[r2SCAN+SOC] Sr3As14 (space group P21/c): valence spin splitting = 0.00 meV, valence spin splitting coefficient α = 0.00 eV Å, conduction spin splitting = 0.00 meV, conduction spin splitting coefficient α = 0.00 eV Å
[r2SCAN] Ca3ZnAl3Si2 (space group P-62m): colour CIELAB (L*) = 81, colour CIELAB (a*) = 0.00, colour CIELAB (b*) = 1, colour CIELAB (C*) = 1
[r2SCAN] Sc4In3Si (space group Pmm2): plasma frequency = 3.10 eV, rms Fermi velocity = 3.16 ×10⁵ m/s, resistivity times mean free path = 17.1 ×10⁻¹⁶ Ω m², lowest plasma frequency = 2.43 eV, highest plasma frequency = 4.00 eV, resistivity times mean free path along best axis = 10.3 ×10⁻¹⁶ Ω m²
[r2SCAN] TlYHgF6 (space group P312): electron density of states mass = 1.2 m_e, effective density of conduction states at 300 K = 3.1e+19 per cm³, distance to the next conduction band = 3.04 eV, hole mass = 2.1 m_e, hole density of states mass = 3.0 m_e, effective density of valence states at 300 K = 1.3e+20 per cm³
[r2SCAN] LiCa2NpO6 (space group R3): field gradient Vzz (Li) = 0.048 ×10²¹ V/m², field gradient's asymmetry (Li) = 0.00, quadrupole coupling size (Li) = 0.046 MHz, highest NQR line (Li) = 0.023 MHz, field gradient Vzz (Np) = 13.6 ×10²¹ V/m², field gradient's asymmetry (Np) = 0.00
[r2SCAN] wöhlerite (Na2Ca4ZrNbSi4O17F): volume = 12.8 Å³ per atom [expt.: volume 12.74 Å³/atom (diffraction)]
[r2SCAN+rVV10] Ba2CoIr (space group R3m): mean Bader charge (Ba) = 0.86 e, mean Bader charge (Co) = -0.17 e, mean Bader charge (Ir) = -1.45 e
[r2SCAN+rVV10] Na2SbAsTe4 (space group P2/m): energy above hull = 30 meV/atom, cohesive energy = 2.73 eV/atom, density = 5.26 g/cm³, formation energy with spin-orbit coupling = -0.453 eV/atom
[r2SCAN] BaCaPd (space group P21/m): plasma frequency = 2.01 eV, rms Fermi velocity = 3.54 ×10⁵ m/s, resistivity times mean free path = 47.3 ×10⁻¹⁶ Ω m², lowest plasma frequency = 1.52 eV, highest plasma frequency = 2.29 eV, resistivity times mean free path along best axis = 36.3 ×10⁻¹⁶ Ω m²
[r2SCAN] YNi4As (space group Cmmm): mean Bader charge (Y) = 1.72 e, mean Bader charge (Ni) = -0.29 e, mean Bader charge (As) = -0.56 e
[r2SCAN] La3Rh2Ga3 (space group C2/m): unscreened plasma energy of free electrons = 2.87 eV, least unscreened plasma energy over polarisations = 2.47 eV, lowest plasmon = 12.42 eV, plasmonic quality −ε1/ε2 at 633 nm = 0.18, sunlight absorbed by an opaque piece = 42 %, daylight through a 10 nm film = 25 %
[r2SCAN+U] TiNbF6 (space group I4/mmm): energy above hull = 70 meV/atom, density = 3.19 g/cm³
[r2SCAN+rVV10] K4CePr3S8 (space group R-3m): mean electron effective mass = 0.66 electron masses
[r2SCAN] Zr2Nb2Rh (space group I4/mmm): mean Bader charge (Zr) = 1.17 e, mean Bader charge (Nb) = -0.33 e, mean Bader charge (Rh) = -1.66 e
[r2SCAN+U] Ba10NiTi8NbO30 (space group I4/mmm): field gradient Vzz (Ni) = -0.61 ×10²¹ V/m², field gradient's asymmetry (Ni) = 0.02, quadrupole coupling size (Ni) = 2.39 MHz, highest NQR line (Ni) = 1.20 MHz, field gradient Vzz (Nb) = -2.09 ×10²¹ V/m², field gradient's asymmetry (Nb) = 0.00
[r2SCAN+rVV10] Y6CoCl10 (space group P-1): net magnetic moment = 0.00 μB per atom
[r2SCAN+U] CsLi2UBr6 (space group C2/c): quadrupole coupling size (Li) = 0.027 MHz, highest NQR line (Li) = 0.014 MHz
[r2SCAN] Ta2Mn21C6 (space group Fmm2): states at the Fermi level per eV per atom of its element (Ta 5d) = 0.29, states at the Fermi level per eV per atom of its element (Mn 3d) = 0.58, states at the Fermi level per eV per atom of its element (C 2p) = 0.097
[r2SCAN] K3Pa4O12 (space group Im-3m): nearest neighbours (Pa–O) = 2.16 Å, nearest neighbours (K–O) = 2.99 Å
[r2SCAN] Sr3Au2P4 (space group C2/m): plasma frequency = 2.93 eV, rms Fermi velocity = 4.64 ×10⁵ m/s, resistivity times mean free path = 31.3 ×10⁻¹⁶ Ω m², lowest plasma frequency = 1.22 eV, highest plasma frequency = 4.00 eV, resistivity times mean free path along best axis = 20.4 ×10⁻¹⁶ Ω m²
[HSE06] La2Pd4BiSb3 (space group P-4m2): calculated band gap = 0.00 eV
[r2SCAN+rVV10] Rb2AgPa2Se6 (space group C2/m): calculated band gap = 0.45 eV
[r2SCAN] Hf2Ru3Ga (space group P4/mmm): mean Bader basin volume (Hf) = 12.4 Å³, mean Bader basin volume (Ru) = 19.1 Å³, mean Bader basin volume (Ga) = 12.3 Å³
[HSE06] Cs3DyY2Se6 (space group C2/m) (remark: 4f levels left out): calculated least direct gap = 3.07 eV
[r2SCAN] NdCo4B4 (space group P42/n): electrons per atom (filled shells, Nd 5d) = 2.2, band centre from the Fermi level (filled shells, Nd 5d) = -3.70 eV, electrons per atom (filled shells, Co 3d) = 7.8, band centre from the Fermi level (filled shells, Co 3d) = -2.45 eV, electrons per atom (filled shells, B 2p) = 2.6, band centre from the Fermi level (filled shells, B 2p) = -4.40 eV
[r2SCAN] PbTc2O3F6 (space group P-3m1): nearest neighbours (Tc–O) = 1.83 Å, nearest neighbours (Tc–F) = 1.96 Å, nearest neighbours (Pb–F) = 2.41 Å
[r2SCAN+SOC] CsLa(SeO4)2 (space group P-3): valence spin splitting = 0.00 meV, valence spin splitting coefficient α = 0.00 eV Å, conduction spin splitting = 0.00 meV, conduction spin splitting coefficient α = 0.00 eV Å
[r2SCAN] Mg3In (space group I4/mmm): volume = 22.4 Å³ per atom
[r2SCAN+rVV10] Cs5Rb3Cl8 (space group R-3m): mean electron effective mass = 0.43 electron masses
[r2SCAN] LaNi5In7 (space group Imm2): interband ε2 (0.5 eV) = 84, interband ε2 (0.75 eV) = 54, interband ε2 (1 eV) = 40, interband ε2 (1.25 eV) = 28, interband ε2 (1.5 eV) = 23, interband ε2 (2 eV) = 18
[r2SCAN] YAg3Ti4O12 (space group Im-3): bulk modulus = 213 GPa
[r2SCAN] Ti2Ta2C3 (space group C2/m): interband ε2 (0.5 eV) = 61, interband ε2 (0.75 eV) = 46, interband ε2 (1 eV) = 34, interband ε2 (1.25 eV) = 27, interband ε2 (1.5 eV) = 23, interband ε2 (2 eV) = 17